First-principles data

wurtzite lithium chloride; PET-MAD-S 1.6 (machine-learned potential); atomic volume: 20 Å3/atom; vs experiment: LiCl (Fm-3m): volume = 17.00 Å³/atom (diffraction)
Tl3NSe3 (R3m); PET-MAD-S 1.6 (machine-learned potential); atomic volume: 26 Å3/atom
rhombohedral Cd4HgSSe4 (R3m, #160); DFT-PBEsol; atomic volume: 28 Å3/atom
antifluorite magnesium germanide (Fm-3m, #225); DFT-PBE; atomic volume: 23 Å3/atom
tetragonal titanium niobium nitride TiNbN2 (I41/amd, #141); PET-OMat-S (machine-learned potential); atomic volume: 10 Å3/atom
monoclinic CoP2 (cobalt diphosphide) (P21/c, #14); PET-OMat-S (machine-learned potential); atomic volume: 13 Å3/atom
Ca3ZnF8 (Pm-3m); revPBE; atomic volume: 14 Å3/atom
tetragonal Cs4F2ICl (P4/m, #83); SevenNet-l3i5 (machine-learned potential); atomic volume: 39 Å3/atom
tetragonal Be2SeS (P-4m2, #115); DFT (LDA); atomic volume: 15 Å3/atom
monoclinic MnSbSe2I (C2/m, #12); DFT-PBEsol; atomic volume: 26 Å3/atom; vs experiment: volume = 27.15 Å³/atom (153 K, diffraction)
monoclinic SbP (antimony phosphide) (P21, #4); DFT (LDA); atomic volume: 23 Å3/atom
cubic cadmium rhodium oxide CdRh2O4 (Fd-3m, #227); DFT-PBEsol; atomic volume: 12 Å3/atom
trigonal manganese silver iridium nitride Mn9AgIr2N3 (P-3m1, #164); DFT-PBE; atomic volume: 12 Å3/atom
monoclinic cesium aluminum gallium sulfide Cs2AlGaS4 (C2, #5); DFT (LDA); atomic volume: 28 Å3/atom
δ-Ni2Al3 (P-3m1); DFT-PBE; atomic volume: 14 Å3/atom
orthorhombic InGa4P2Sb3 (Imm2, #44); DFT-r2SCAN; atomic volume: 26 Å3/atom